formula; space group; system; functional; remark; static dielectric constant κ; observed
half-Heusler TiPdGe; -; -; GGA-PBEsol; -; 26.2; -
TiSi3C4; Pmm2, orthorhombic; -; r²SCAN; -; 13.8; -
Rb2PdF2Br2; Pmm2, orthorhombic; using the Rb2PdF2Cl2 cell parameters; GGA-PBEsol; doubtful; 5.7; -
beryllium magnesium cadmium selenide Be3Mg2CdSe6; C2, monoclinic; -; r²SCAN; -; 8.3; -
aluminum phosphide AlP; P42/mnm, tetragonal; (100) in-plane biaxial strain of +1.5%; GGA-PBEsol; -; 10.6; unstrained AlP (zincblende, F-43m): static permittivity 9.8
strontium silver selenide SrAg2Se2; P-3m1, trigonal; -; N12; doubtful; 18.2; -
CaWO4; P2/c; +0.8% biaxial strain in the (100) plane; GGA-PBEsol; -; 14.4; unstrained CaWO4 (I41/a): static permittivity 10.7 (powder, microwave permittivity measurement)
K4Br2IClF4; Amm2; -; r²SCAN; -; 7.2; -
potassium aluminum indium telluride K2AlInTe4; I-42m, tetragonal; -; r²SCAN; -; 9.7; -
Sr2ZnO2ClBr; I4mm, tetragonal; -; GGA-PBEsol; -; 11.8; -
BeZn3Te4; P-43m; -; PBEsol+D3(BJ); -; 10.4; -
SbNO; Cc; -0.5% biaxial strain in the (001) plane; r²SCAN; -; 7.3; -
Ba2SnGeO6; P21, monoclinic; -; r²SCAN; -; 11.0; -
indium aluminum antimonide InAl3Sb4; Pmm2, orthorhombic; -; GGA-PBEsol; doubtful; 14.6; -
rubidium lithium oxide RbLiO2; P63/mmc, hexagonal; -; DFT-LDA; -; 8.5; -
InHHfF6; P1; -; GGA-PBEsol; -; 10.2; -